Computed values

ScNbO4 (P-4m2); DFT (PBEsol); calculated lowest direct bandgap: 2.187 eV [observed: ScNbO4 (monoclinic wolframite-type, P2/c): band gap = 4.8 eV (powder, UV-vis diffuse reflectance)]
AgAl5S8 (F-43m, No. 216), external pressure of 3 GPa; DFT (PBE); calculated lowest direct bandgap: 1.426 eV
GeSi4 (R3m, No. 160), under uniaxial strain of -1.5% in the [11-20] direction; DFT (PBE); calculated lowest direct bandgap: 1.289 eV
orthorhombic sodium tetrafluoroborate; HSE06@PBE; calculated lowest direct bandgap: 10.32 eV
Mg5Cd2O7 (C2/m, No. 12), -2% isotropic strain within the (001) plane; hybrid DFT (HSE06); calculated lowest direct bandgap: 4.229 eV
CdTeMoO6 (P-421m, No. 113), -1.5% isotropic strain within the (001) plane; HSE06@PBE; calculated lowest direct bandgap: 4.630 eV [observed: unstrained CdTeMoO6 (tetragonal, P-421m): band gap = 3.59 eV]
PbS, sheet; AM05; calculated lowest direct bandgap: 1.654 eV
lead tellurite (PbTeO3) (P21/m, No. 11); DFT (r2SCAN); calculated lowest direct bandgap: 2.817 eV